At the HSE06 level, Al6 Cu3 Ru1 in P3m1 (+1.2% shear deformation between [1-100] and [0001]) shows a calculated band gap of 0.00 eV. According to SCAN+rVV10, Cd2 Pb1 Se4 Zn1 in Cm has a calculated band gap of 0.47 eV. According to OFR2, Co1 Cu2 Pt2 in P-3m1 (+1.2% [0001] uniaxial strain) has a calculated band gap of 0.00 eV. At the SCAN level, Ti6MoWFe4 in I4/mmm shows a calculated band gap of 0.00 eV. According to PBEsol, rock-salt InSb (pressure: 1 GPa) has a calculated band gap of 0.00 eV. When InSb (zincblende, F-43m) at ambient pressure is measured, the band gap is 0.18 eV (298 K). At the r2SCAN level, Ce1 Pt1 Si1 in P63/mmc shows a calculated band gap of 0.00 eV. In experiments on Ce1 Pt1 Si1 (I41md), the band gap is 0 eV (a metal, no gap). According to r2SCAN, Co6 Ge1 Ni1 in P-6m2 (+1.5% (0001) biaxial strain) has a calculated band gap of 0.00 eV. At the B1WC level, H6 Mg2 Ru1 in Fm-3m (-1% [111] uniaxial strain) shows a calculated band gap of 4.40 eV. At the HSE06 level, B20 CoGe in P213 (-3.6% biaxial strain in the (001) plane) shows a calculated band gap of 0.00 eV. As measured, unstrained CoGe (P213) has a band gap of 0 eV (metallic, no gap). At the DD-RSH-CAM level, Ba1 Ca1 H1 Sb1 in P63mc shows a calculated band gap of 2.49 eV. At the PBEsol level, Au5 Cr3 in Cmmm (-3% (001) biaxial strain) (remark: not the ground state) shows a calculated band gap of 0.00 eV. At the TASK level, Cd4ZnS5 in R3m (+2.4% biaxial strain in the (0001) plane) shows a calculated band gap of 2.59 eV. According to SOGGA, Ir1 La1 Mn1 P2 in F222 has a calculated band gap of 0.00 eV. At the HISS+SOC level, BiInTe3 in R3m shows a calculated band gap of 0.30 eV. According to GLLB-SC, Ag2 Al1 F6 Na1 in Fm-3m (pressure: 4.5 GPa) has a calculated band gap of 5.26 eV. According to LDA (VWN), η-AuSn4 in Ccce (+5.4% shear strain between [001] and [100]) has a calculated band gap of 0.00 eV. According to GLLB-SC, Cl2 F1 Sn1 in I4/mmm has a calculated band gap of 2.47 eV. According to PBEsol, Al2 Cu4 Mg1 Mn1 in P4/mmm (in the unit cell of MgMnCu4Zn2) has a calculated band gap of 0.00 eV. At the HSE06 level, Lu3AlO6 in Cmc21 (+1.2% biaxial strain in the (100) plane) shows a calculated band gap of 5.73 eV. According to vdW-DF3-opt2, zircon-type ScVO4 in I41/amd (-1.2% [001] uniaxial strain) has a calculated band gap of 2.61 eV. In experiments on unstrained ScVO4 (I41/amd), the optical gap is 3.49 eV (77 K, lowest band of the luminescence excitation spectrum). According to HSE06, Cu2 Se2 Te1 Ti1 in Imm2 (in the unit cell of Cu2SnSe2Te) has a calculated band gap of 1.12 eV. At the r2SCAN+rVV10 level, Al1 B2 in P6/mmm shows a calculated band gap of 0.00 eV. At the GW (G0W0 from r2SCAN) level, Ag3 Cu1 Mo2 Te8 in F222 (+2% (010) biaxial strain) shows a calculated band gap of 0.86 eV. According to HSE06, HgPbMn2Te4 in C2/m (on the lattice of HgPbZn2Te4) has a calculated band gap of 0.00 eV.